Computed values

Calculations on rutile iridium oxide (+2.4% biaxial strain parallel to (001)) with PBE yield a DOS within ~0.2 eV of E_F of 0.534 states/eV per atom, an energy relative to the unstrained structure of 16.59 meV atom⁻¹ and an average in-plane stress (σ_xx + σ_yy)/2 (tensile > 0) of 9.661 GPa.
With LDA, we obtain for Pd2Nb (space group Immm) a DOS within ~0.2 eV of E_F of 0.592 states/eV per atom and an average v_F of 5.779 10⁵ m/s.
With LDA (VWN), we obtain for gallium (Ga) (space group Cmce) a DOS within ~0.2 eV of E_F of 0.215 states/eV per atom and an average v_F of 7.763 10⁵ m/s.
With PBEsol, we obtain for VTiC2 (space group P-4m2) a DOS within ~0.2 eV of E_F of 0.488 states/eV per atom, an average v_F of 3.786 10⁵ m/s, a Hill shear modulus of 61.65 GPa, a Young's modulus E in the Hill approximation of 167.5 GPa, a C11 of 287.9 GPa and a C12 of 142.4 GPa.
Calculations on CuRuW2 (space group I4/mmm) (in the Ta2RuCu lattice) with PBE yield a DOS within ~0.2 eV of E_F of 1.036 states/eV per atom and an average v_F of 3.215 10⁵ m/s.
With WC, we obtain for WC-type molybdenum monocarbide a DOS within ~0.2 eV of E_F of 0.208 states/eV per atom, an average v_F of 5.769 10⁵ m/s, an intraband plasma frequency ω_p (isotropic average) of 4.282 eV, a free-carrier plasma energy in the ab plane of 4.442 eV, a Drude ħω_p (c-axis component) of 3.944 eV and a directionally averaged resistivity–mean free path product of 16.17 10⁻¹⁶ Ω m².
Calculations on B2 ruthenium aluminide with AM05 yield a DOS within ~0.2 eV of E_F of 0.775 states/eV per atom and an average v_F of 5.656 10⁵ m/s.
Calculations on MgSrSi (space group P-6m2) (in the SrAlSi lattice) with PBE yield a DOS within ~0.2 eV of E_F of 0.392 states/eV per atom and an average v_F of 3.128 10⁵ m/s.
With r2SCAN, we obtain for WSi (space group Pm-3m) a DOS within ~0.2 eV of E_F of 1.048 states/eV per atom and an average v_F of 4.649 10⁵ m/s.
With PBE+D3(BJ), we obtain for Al (space group Fm-3m) (-1% biaxial strain in the (110) plane) a DOS within ~0.2 eV of E_F of 0.392 states/eV per atom, an average v_F of 14.34 10⁵ m/s, an intraband plasma frequency ω_p (isotropic average) of 12.42 eV and a directionally averaged resistivity–mean free path product of 5.029 10⁻¹⁶ Ω m². In experiments on unstrained Al (Fm-3m), the plasma energy is 15 eV and the product of resistivity and mean free path is 7.6 10⁻¹⁶ Ω m² (single crystal, by Fuchs' model, residual resistivity against thickness).
With PBEsol, we obtain for MoRu (space group P-6m2) a DOS within ~0.2 eV of E_F of 0.892 states/eV per atom, an average v_F of 5.112 10⁵ m/s, a Hill shear modulus of 130.2 GPa, a Young's modulus E in the Hill approximation of 341.9 GPa, a C11 of 473.7 GPa and a C12 of 250.7 GPa.
Calculations on Sn3Ag (space group P-6m2) with PBEsol yield a DOS within ~0.2 eV of E_F of 0.454 states/eV per atom, a Hill shear modulus of 9.20 GPa, a Young's modulus E in the Hill approximation of 26.28 GPa, a C11 of 69.47 GPa, a C12 of 59.03 GPa and a C13 of 49.18 GPa.
With PBE, we obtain for ZnLa (space group Pm-3m) a DOS within ~0.2 eV of E_F of 1.001 states/eV per atom and an average v_F of 4.414 10⁵ m/s.
Calculations on beta-zirconium with PBEsol yield a DOS within ~0.2 eV of E_F of 1.674 states/eV per atom, an average v_F of 4.289 10⁵ m/s and a total energy relative to the hexagonal close-packed (A3) phase of 65.27 meV atom⁻¹.
Calculations on CsCl-type AgMg (+4.5% biaxial strain parallel to (001)) with PBE+D3(BJ) yield a DOS within ~0.2 eV of E_F of 0.288 states/eV per atom, an average v_F of 12.44 10⁵ m/s, an intraband plasma frequency ω_p (isotropic average) of 8.470 eV, a free-carrier plasma energy in the ab plane of 8.488 eV, a Drude ħω_p (c-axis component) of 8.434 eV and a directionally averaged resistivity–mean free path product of 9.123 10⁻¹⁶ Ω m².
Calculations on Hf2Nb2C3 (space group I4/mmm) with PBE yield a DOS within ~0.2 eV of E_F of 0.643 states/eV per atom.
With PBE, we obtain for HfMo2 (space group Fd-3m) a DOS within ~0.2 eV of E_F of 0.535 states/eV per atom.
Calculations on Pb2ZnSe2Te (space group I4/mmm) (on the lattice of Pb2SnSe2Te) with r2SCAN yield a DOS within ~0.2 eV of E_F of 0.243 states/eV per atom.
With PBEsol, we obtain for AlPt (space group R-3m) a DOS within ~0.2 eV of E_F of 0.265 states/eV per atom, an average v_F of 9.819 10⁵ m/s, an intraband plasma frequency ω_p (isotropic average) of 7.063 eV, a free-carrier plasma energy in the ab plane of 6.048 eV, a Drude ħω_p (c-axis component) of 8.747 eV and a directionally averaged resistivity–mean free path product of 10.57 10⁻¹⁶ Ω m².
Calculations on Ba2CaN2 (space group I4/mmm) with PBE+SOC (remark: doubtful) yield a DOS within ~0.2 eV of E_F of 0.682 states/eV per atom.
With PBEsol, we obtain for β-MoB (space group Cmcm) a DOS within ~0.2 eV of E_F of 0.440 states/eV per atom, an average v_F of 5.855 10⁵ m/s, an intraband plasma frequency ω_p (isotropic average) of 6.900 eV and a directionally averaged resistivity–mean free path product of 6.942 10⁻¹⁶ Ω m².
With PBE, we obtain for MoRuRhAl (space group P4mm) a DOS within ~0.2 eV of E_F of 0.671 states/eV per atom and an average v_F of 4.724 10⁵ m/s.
With PBEsol, we obtain for alpha-Ti (space group P63/mmc) (-2.4% biaxial strain in the (0001) plane, other dimensions held) a DOS within ~0.2 eV of E_F of 1.029 states/eV per atom, an intraband plasma frequency ω_p (isotropic average) of 3.979 eV, a free-carrier plasma energy in the ab plane of 3.876 eV, a Drude ħω_p (c-axis component) of 4.175 eV, a directionally averaged resistivity–mean free path product of 11.44 10⁻¹⁶ Ω m² and an ab-plane ρ × λ of 12.91 10⁻¹⁶ Ω m². When unstrained Ti (P63/mmc) is measured, the plasma energy is 2.52 eV (Drude fit by eye to infrared optical constants).
With BLYP, we obtain for AlRu2Mo (space group P4/mmm) (in the TiRu2Al lattice) a DOS within ~0.2 eV of E_F of 0.643 states/eV per atom and an average v_F of 3.970 10⁵ m/s.